DFT results

wurtzite-stannite CZGS (Pmn21); DFT-HSE06; computed least direct gap: 1.82 eV; vs experiment: smallest direct gap 2.38 eV (300 K, electrolyte electroreflectance)
cesium silver oxide Cs3AgO (Pm-3m); DFT-HSE06; computed least direct gap: 0.84 eV
ZnMoTeO6 (P21212); DFT-HSE06; computed least direct gap: 4.34 eV
GaO8Sb2Y (P2/c); DFT-HSE06; computed least direct gap: 3.67 eV; density: 6.38 g/cm³
lithium lead oxide Li2PbO2 (Fdd2); DFT-PBE; computed least direct gap: 2.08 eV
As2Se6SnTl2 (P-3); DFT-HSE06; computed least direct gap: 1.39 eV
potassium silver germanide K3AgGe4 (Pmmn); DFT-HSE06; computed least direct gap: 1.72 eV
thallium platinum sulfide TlPt2S3 (R-3m); r2SCAN+rVV10; computed least direct gap: 1.28 eV
cesium strontium phosphide Cs2SrP6 (P6/m); DFT-HSE06; computed least direct gap: 1.23 eV
strontium yttrium rhodium oxide Sr3YRhO6 (R-3c); DFT-HSE06; computed least direct gap: 4.16 eV
Bi2C4O6 (C2/m); r2SCAN+rVV10; computed least direct gap: 2.69 eV
NaGaCl4 (I-42m); DFT-HSE06; computed least direct gap: 6.00 eV
Br2CeCl4Li2 (C2/m); DFT-HSE06; computed least direct gap: 2.79 eV
Cl3INV (P-1); DFT-HSE06; computed least direct gap: 2.42 eV
Cs2Se2Te (Pmmn); r2SCAN+rVV10; computed least direct gap: 1.25 eV
Br3GeLi (Pna21); DFT-HSE06; computed least direct gap: 3.85 eV
ordered Ba0.5Ca0.5O2 (C2/m); DFT-HSE06; computed least direct gap: 4.12 eV
potassium lanthanum magnesium chloride KLaMgCl6 (P3); r2SCAN+rVV10; computed least direct gap: 4.10 eV
ClGaTe (Pnnm); DFT-r2SCAN; computed least direct gap: 2.71 eV
AsF12Na2Sb (P-3); DFT-r2SCAN; computed least direct gap: 6.38 eV
rutile TiO2 (P42/mnm); DFT-HSE06; computed least direct gap: 3.36 eV; vs experiment: smallest direct gap 3.2 eV (rutile)
barium aluminum fluoride Ba3Al2F12 (Pnnm); DFT-HSE06; computed least direct gap: 9.21 eV
potassium thiogallate (I-42d); DFT-PBE; computed least direct gap: 2.52 eV
metaboric acid (Pmn21); DFT-HSE06; computed least direct gap: 8.15 eV; density: 2.85 g/cm³; energy above competing phases: 174 meV/atom; vs experiment: HBO2 (metaborite, cubic, P-43n): density 2.47 g/cm³